First-principles data

Q: What does TM give for Sc$_{3}$Zn$_{2}$Sn (P4/mmm)?
A: The calculated band gap is 0.0 eV.

Q: What does GGA-PBEsol give for NbV$_{2}$Pd$_{3}$ (P4/mmm)?
A: The calculated band gap is 0.0 eV.

Task: estimate the r2SCAN+SOC result for SrPdZnGa$_{2}$ (I-4m2).
Answer: calculated band gap 0.0 eV

Task: estimate the HSE result for Au3TaTe4 (P-43m).
Answer: calculated band gap 1.8 eV

Task: estimate the M06-2X result for GeSi$_{7}$ (Pmm2) (uniaxial [001] strain of +2%).
Answer: calculated band gap 3.0 eV

Q: What does HSE give for In$_{3}$GaS$_{2}$Se$_{4}$ (P1)?
A: The calculated band gap is 1.9 eV.

Q: What does HISS give for CaMg2VO4 (Cmmm) (remark: not the ground state)?
A: The calculated band gap is 2.9 eV.

Q: What does r2SCAN0 give for Ca$_{4}$As$_{2}$BrI (R-3m) (+1.5% [11-20]/[1-100] shear strain)?
A: The calculated band gap is 3.1 eV.

Q: What does HSE12 give for alpha-PbO2-type tin dioxide (Pbcn) (under biaxial strain of +2.4% in the (001) plane, other dimensions fixed)?
A: The calculated band gap is 3.1 eV.
Measurements on SnO2 (Pbcn) find a band gap of 3.74 eV (film, optical transmission).

Task: estimate the HSE result for LaScPd$_{2}$ (P4/mmm).
Answer: calculated band gap 0.0 eV

Q: What does HSE give for Sc$_{2}$SbSe (P4/mmm) (same cell size and shape as In$_{2}$SbSe)?
A: The calculated band gap is 0.0 eV.

Q: What does GGA-PBEsol give for HgZnSTe (I2$_{1}$2$_{1}$2$_{1}$) (uniaxial [001] strain of +0.75%)?
A: The calculated band gap is 0.3 eV.

Task: estimate the HSE result for SrCaS$_{4}$ (P2/c).
Answer: calculated band gap 2.7 eV

Task: estimate the HSE result for CoCu5 (Cmmm) (on the lattice of PdCu5).
Answer: calculated band gap 0.0 eV

Task: estimate the HSE result for TaW$_{2}$Ti (C2/m).
Answer: calculated band gap 0.0 eV

Task: estimate the GW (G0W0@r2SCAN) result for BaAg$_{2}$SnS$_{3}$Se (P1).
Answer: calculated band gap 1.5 eV

Task: estimate the HSE result for MoRh2Al3 (P4/mmm).
Answer: calculated band gap 0.0 eV

Task: estimate the HSE12 result for Rb3BrI2 (P-3m1).
Answer: calculated band gap 5.1 eV

Task: estimate the OFR2 result for B1 magnesium selenide (uniaxial [111] strain of -1.5%).
Answer: calculated band gap 2.0 eV
Experiment gives unstrained MgSe (zinc blende, F-43m) a band gap of 4.05 eV (300 K).

Task: estimate the HSE03 result for YCu$_{4}$Ga$_{2}$ (I4/mmm) (same cell size and shape as YCu$_{4}$Al$_{2}$).
Answer: calculated band gap 0.0 eV

Q: What does HSE give for In$_{4}$SiGeS$_{2}$Te$_{4}$ (Amm2) (under 1 GPa pressure)?
A: The calculated band gap is 0.0 eV.

Task: estimate the r2SCAN+rVV10 result for PbZnSn$_{2}$Se$_{4}$ (Pmmm).
Answer: calculated band gap 0.0 eV

Task: estimate the r2SCAN+D4 result for LaC (I-43m).
Answer: calculated band gap 0.0 eV

Q: What does r2SCAN+D3(BJ) give for Ru2Ti2CN (Pm)?
A: The calculated band gap is 0.0 eV.